Q: What does HSE06 give for LaPtAl (C2/m) (cell parameters taken from LaNiAl)?
A: The calculated band-gap energy is 0.00 eV.

Task: estimate the OFR2 result for MnAl (P4/mmm).
Answer: calculated band-gap energy 0.00 eV

Task: estimate the PBEsol result for BaPd$_2$Ga (R$\bar{3}$m).
Answer: calculated band-gap energy 0.00 eV

Q: What does HSE06+D3(BJ) give for C$_{27}$H$_{22}$N$_2$O (P$\bar{1}$) (2 GPa)?
A: The calculated band-gap energy is 2.52 eV.

Q: What does PBEsol+DMFT give for NbB$_4$ (Immm)?
A: The calculated band-gap energy is 0.00 eV.

Q: What does r2SCAN give for LaFe$_2$Sn (P6$_3$/mmc)?
A: The calculated band-gap energy is 0.00 eV.

Q: What does HLE16 give for CeNF (R$\bar{3}$m) (+1.8% [1$\bar{1}$00]/[0001] shear strain)?
A: The calculated band-gap energy is 0.62 eV.

Q: What does TPSSh give for tellurium trioxide (R$\bar{3}$c) (-2.4% strain along the [0001] axis, no transverse cell relaxation)?
A: The calculated band-gap energy is 2.77 eV.
Experimentally, unstrained TeO3 (R-3c) has a band gap of 3.1 eV (reanalysis of a published diffuse reflectance spectrum).

Task: estimate the HSE06 result for K$_2$MgCl$_2$Br$_2$ (I4/mmm).
Answer: calculated band-gap energy 5.66 eV

Q: What does GFN1-xTB (tight binding) give for Mo4S5Se2Te (P3m1) (remark: doubtful: it relaxed to a cell whose proportions differ from the given one's by over 8%)?
A: The calculated band-gap energy is 0.32 eV.

Task: estimate the r2SCAN result for Ir$_4$NiCu (P3m1).
Answer: calculated band-gap energy 0.00 eV

Task: estimate the rev-vdW-DF2 result for Sn$_2$GeS$_6$ (P$\bar{3}$m1) (cell parameters taken from Sn$_2$GeSe$_6$).
Answer: calculated band-gap energy 0.31 eV